Task: estimate the vdW-DF-cx result for 1T-HfSe2 (P-3m1).
Answer: volume 24.4 Å³ per atom

Task: estimate the r²SCAN result for gadolinium tungstate (Pbcn).
Answer: volume 21.8 Å³ per atom

Task: estimate the r²SCAN result for Na5As3 (P4/mmm).
Answer: volume 21.4 Å³ per atom

Task: estimate the rev-vdW-DF2 result for SbAs9Cl26 (P1).
Answer: volume 28.3 Å³ per atom

Measurements on NaFeS2 (I222) find a volume of 22.84 Å³/atom (diffraction).
Q: What does r²SCAN give for NaFeS2 (C2/c)?
A: The volume is 21.7 Å³ per atom.

Task: estimate the r²SCAN result for Cs2VSe3 (Cmcm).
Answer: volume 34.6 Å³ per atom

Task: estimate the r²SCAN result for ZnGa4Se5 (P-3m1).
Answer: volume 25.5 Å³ per atom

Task: estimate the r²SCAN result for Th3P4-type titanium(IV) nitride (I-43d).
Answer: volume 9.1 Å³ per atom

Q: What does r²SCAN give for BaMgCdBiSb (P2/m)?
A: The volume is 33.5 Å³ per atom.

Q: What does HSEsol give for tin sesquioxide (R-3)?
A: The volume is 17.2 Å³ per atom.

Q: What does r2SCAN+rVV10 give for Tl2SiTe3 (Pnma)?
A: The volume is 33.1 Å³ per atom.

Task: estimate the r²SCAN result for germanium arsenide (R3m).
Answer: volume 25.3 Å³ per atom

Q: What does r²SCAN give for Ag3HgVO4 (R3m)?
A: The volume is 18.3 Å³ per atom.

In experiments on AlBO3 (R-3c), the volume is 7.91 Å³/atom (diffraction).
Q: What does r2SCAN+U give for AlBO3 (C2/c)?
A: The volume is 7.5 Å³ per atom.

Task: estimate the r2SCAN+rVV10 result for ordered In0.5Ga0.5 (P4/mmm).
Answer: volume 21.7 Å³ per atom

Q: What does r²SCAN give for Lu2CrTh3O12 (Cmme)?
A: The volume is 13.7 Å³ per atom.

Q: What does HSE06 give for NaLuO2 (R-3m)?
A: The volume is 13.2 Å³ per atom.

Task: estimate the HSE06+D3 result for aluminum monosulfide (R-3m).
Answer: volume 20.9 Å³ per atom

Task: estimate the r²SCAN result for Mg6SiO8 (Fm-3m).
Answer: volume 9.6 Å³ per atom

Task: estimate the r2SCAN+U result for Rb3Cu7O5 (P-62c).
Answer: volume 18.2 Å³ per atom

Q: What does r²SCAN give for Be5Al3B4 (P-43m)?
A: The volume is 9.6 Å³ per atom.

Q: What does r2SCAN+rVV10 give for NaLiGa2Te4 (I-4)?
A: The volume is 31.7 Å³ per atom.

Task: estimate the r²SCAN result for Cs7GaAs2 (Immm).
Answer: volume 73.8 Å³ per atom

Task: estimate the PBE0 result for LuSc3O6 (Ia-3).
Answer: volume 12.4 Å³ per atom